Simulation summary

Task: estimate the HSE06 result for Sr2CaMgCl8 (Cmmm) (+1% biaxial strain in the (100) plane).
Answer: unit-cell edge length a 9.091 Å, lattice constant b 9.268 Å, length of lattice vector c 8.485 Å, ρ 2.430 g/cm3, avg. NN distance rNN 2.647 Å and shortest center-to-vertex distance in the Cl coordination polyhedron 2.525 Å

Q: What does r²SCAN give for rocksalt indium phosphide?
A: The unit-cell edge length a is 5.496 Å, the ρ is 5.832 g/cm3, the avg. NN distance rNN is 2.748 Å, the shortest center-to-vertex distance in the P coordination polyhedron is 2.748 Å and the longest P–neighbour distance in the first coordination sphere is 2.748 Å.
Experiment gives InP (F-43m) a density of 4.79 g/cm³ (300 K).

Q: What does r²SCAN give for Sn6Ge5Si (P3m1)?
A: The unit-cell edge length a is 4.301 Å, the length of lattice vector c is 21.44 Å, the ρ is 5.336 g/cm3, the avg. NN distance rNN is 2.614 Å, the shortest center-to-vertex distance in the Ge coordination polyhedron is 2.495 Å and the longest Ge–neighbour distance in the first coordination sphere is 2.660 Å.

Q: What does r2SCAN+D3(BJ) give for C30H16N9 (P-1)?
A: The unit-cell edge length a is 7.698 Å, the lattice constant b is 12.97 Å, the length of lattice vector c is 13.17 Å, the ρ is 1.362 g/cm3, the avg. NN distance rNN is 1.157 Å and the shortest center-to-vertex distance in the N coordination polyhedron is 1.159 Å.
As measured, it has a = 7.287, b = 7.755, c = 13.13 Å (single crystal, 293 K, single-crystal X-ray diffraction, on the paper's own axes).

Q: What does r2SCAN+D3(BJ) give for C5H6IN3O2 (P2_12_12_1) (under 1 GPa pressure)?
A: The unit-cell edge length a is 6.635 Å, the lattice constant b is 8.560 Å, the length of lattice vector c is 13.52 Å, the ρ is 2.310 g/cm3, the avg. NN distance rNN is 1.200 Å and the shortest center-to-vertex distance in the O coordination polyhedron is 1.230 Å.
When C5H6IN3O2 (P212121) is measured, a = 6.702, b = 9.243, c = 13.476 Å (173 K, diffraction, on the paper's own axes).

Task: estimate the r²SCAN result for L12 Pt3Ag.
Answer: unit-cell edge length a 3.972 Å, ρ 18.36 g/cm3, avg. NN distance rNN 2.809 Å, shortest center-to-vertex distance in the Ag coordination polyhedron 2.809 Å and longest Ag–neighbour distance in the first coordination sphere 2.809 Å
When it is measured, a = 3.9 Å (AuCu3 I type (L1_2)).

Q: What does r2SCAN+D3(BJ) give for CuBi (Pmma) (under biaxial strain of +1% in the (001) plane)?
A: The unit-cell edge length a is 5.164 Å, the lattice constant b is 4.249 Å, the length of lattice vector c is 7.906 Å, the ρ is 10.44 g/cm3, the avg. NN distance rNN is 2.649 Å and the shortest center-to-vertex distance in the Cu coordination polyhedron is 2.566 Å.
In experiments on CuBi (orthorhombic, Co2InTb type, Pmma), a = 5.189, b = 4.231, c = 7.867 Å (100 K, Pmma setting, synchrotron powder XRD, on the paper's own axes).

Task: estimate the r²SCAN result for Ga3AlBSb5 (R3m) (+2% biaxial strain in the (0001) plane).
Answer: unit-cell edge length a 4.309 Å, length of lattice vector c 51.66 Å, ρ 5.132 g/cm3, avg. NN distance rNN 2.570 Å, shortest center-to-vertex distance in the Ga coordination polyhedron 2.646 Å and longest Ga–neighbour distance in the first coordination sphere 2.649 Å

Q: What does r²SCAN give for ordered Ca0.5Sr0.5VO3 (I-42m) (under 4 GPa pressure)?
A: The unit-cell edge length a is 5.333 Å, the length of lattice vector c is 7.587 Å, the ρ is 5.012 g/cm3, the avg. NN distance rNN is 2.026 Å and the mean distance d_avg of the 6 nearest atoms from the V site is 1.895 Å.

Q: What does PBEsol give for Cr2FeGaN (P4/mmm) (+1.2% biaxial strain in the (001) plane)?
A: The unit-cell edge length a is 3.808 Å, the length of lattice vector c is 3.718 Å, the ρ is 7.502 g/cm3, the avg. NN distance rNN is 2.037 Å, the shortest center-to-vertex distance in the N coordination polyhedron is 1.859 Å and the longest N–neighbour distance in the first coordination sphere is 1.904 Å.

Task: estimate the r²SCAN result for TlHgBr3 (Pm-3m).
Answer: unit-cell edge length a 5.533 Å, ρ 6.319 g/cm3 and avg. NN distance rNN 2.996 Å

Q: What does r²SCAN give for Cd2Hg2SeTe3 (Amm2)?
A: The unit-cell edge length a is 4.583 Å, the lattice constant b is 9.169 Å, the length of lattice vector c is 12.89 Å, the ρ is 6.670 g/cm3 and the avg. NN distance rNN is 2.757 Å.

Q: What does HSE06+D3 give for C4H8N2O2Se (P-1) (-0.5% biaxial strain in the (010) plane)?
A: The unit-cell edge length a is 5.867 Å, the lattice constant b is 7.137 Å, the length of lattice vector c is 8.618 Å, the ρ is 1.936 g/cm3, the avg. NN distance rNN is 1.168 Å and the shortest center-to-vertex distance in the Se coordination polyhedron is 1.889 Å.

Q: What does HSE06 give for Ba2LaNbO6 (C2/m) (-3% uniaxial strain along [010])?
A: The unit-cell edge length a is 10.54 Å, the lattice constant b is 5.893 Å, the length of lattice vector c is 6.219 Å, the ρ is 6.325 g/cm3, the avg. NN distance rNN is 2.172 Å and the shortest center-to-vertex distance in the Nb coordination polyhedron is 1.983 Å.

Task: estimate the r²SCAN result for ordered ZnS0.6Se0.4 (R3m) (-1.5% [0001] uniaxial strain).
Answer: unit-cell edge length a 3.899 Å, length of lattice vector c 47.01 Å, ρ 4.678 g/cm3, avg. NN distance rNN 2.352 Å, shortest center-to-vertex distance in the Se coordination polyhedron 2.409 Å and longest Se–neighbour distance in the first coordination sphere 2.442 Å

Q: What does rVV10 give for ZnCoSe2 (P-4m2)?
A: The unit-cell edge length a is 4.030 Å, the length of lattice vector c is 5.389 Å, the ρ is 5.356 g/cm3 and the avg. NN distance rNN is 2.499 Å.